First-principles data

Q: What does DFT (PBEsol) give for the K₂GeF₆ (101̄0) surface [#164] (19.5-Å-thick slab)?
A: The average nearest-neighbor distance is 2.030 angstrom, the height difference between the highest and lowest nuclei in the film is 17.67 angstrom and the shortest interatomic distance is 1.799 angstrom.

Q: What does r2SCAN meta-GGA give for the neutral point defect V(Zr) (site 1 of 2) in Zr₂GeSiO₈ [#82] (calculated in a cell of 24 atoms)?
A: The cell spin magnetic moment is 4 μB and the largest atomic spin magnetic moment is 0.551 μB.

Q: What does DFT (PBE) give for the FeCo₃ (110) surface [#47] (4.0-Å-thick slab)?
A: The net magnetization is 1.9 Bohr magnetons per atom.

Experimentally, HfO2 (P21/c) has a volume of 11.53 Å³/atom (diffraction).
Q: What does DFT (PBE) give for ferroelectric orthorhombic HfO₂?
A: The mean atomic volume is 11 Å3/atom.